First-principles data

Yb2Ti2O7 [Fd-3m]
functional: r2SCAN+D3
calculated bandgap energy: 0.7 eV

sulvanite-type Cu3NbS4
functional: AM05
average volume per atom: 20 Å3/atom
measured: volume 20.80 Å³/atom (294 K, diffraction)

chalcocyanite (CuSO4)
functional: HSE06+D3
optical dielectric constant: 2.98

Rh2VSn [I4/mmm]
functional: r2SCAN meta-GGA
a-axis lattice constant: 4.121 Å
length of lattice vector c: 7.176 Å
measured: a = 4.062, c = 7.291 Å (diffraction)

K2AgIn3Se6 [C2/c, No. 15]
functional: vdW-DF-cx
a-axis lattice constant: 11.669 Å
b-axis length: 11.665 Å
length of lattice vector c: 21.408 Å
lattice angle β: 98.07 degrees

Mo2BC [Cmcm, No. 63]
functional: revPBE
average volume per atom: 11 Å3/atom

HfAu3 [Pmmn, No. 59]
functional: r2SCANh
a-axis lattice constant: 4.837 Å
b-axis length: 6.033 Å
length of lattice vector c: 4.902 Å

CdCl2-type CoCl2 [R-3m]
functional: r2SCAN+rVV10
calculated min. direct gap: 1.60 eV
measured: optical gap 3.35 eV (single crystal, charge-transfer absorption edge)

Ag2MoI4O14 [C2/c, No. 15]
functional: BLYP
a-axis lattice constant: 13.204 Å
b-axis length: 6.067 Å
length of lattice vector c: 18.267 Å
lattice angle β: 97.51 degrees

Na2CdSnS4 [C2, No. 5]
functional: r2SCAN0
calculated bandgap energy: 4.0 eV

CsCl-type LuPd [Pm-3m]
functional: PET-OMATPES (a learned potential that was trained on r2SCAN), at its own relaxed structure and not DFT's
average volume per atom: 20 Å3/atom
measured: volume 19.91 Å³/atom (diffraction)

HoIr [Pm-3m]
functional: LAK
a-axis lattice constant: 3.443 Å
measured: a = 3.383 Å (CsCl type)

rock-salt LiBr [Fm-3m, No. 225]
functional: HSE06 hybrid DFT
remark: of the electrons alone, at long wavelengths
refractive index (RI): 1.80
birefringence: 0.000
measured: refractive index 1.778 (cubic, single crystal, at 1000 nm, 298 K)

EuSe2 [I4/mcm]
functional: optB86b-vdW
a-axis lattice constant: 6.328 Å
length of lattice vector c: 7.570 Å
measured: a = 6.396, c = 7.859 Å (tetragonal, single crystal, 273 K, single-crystal X-ray diffraction)

monoclinic GeP
functional: r2SCAN meta-GGA
a-axis lattice constant: 16.347 Å
b-axis length: 3.632 Å
length of lattice vector c: 9.615 Å
lattice angle β: 106.75 degrees
measured: a = 15.195, b = 3.634, c = 9.194 Å (single crystal, single-crystal X-ray diffraction, on the paper's own axes)

CsTbCdSe3 [Cmcm, No. 63]
functional: GGA-PBE
average volume per atom: 33 Å3/atom
measured: volume 31.23 Å³/atom (153 K, diffraction)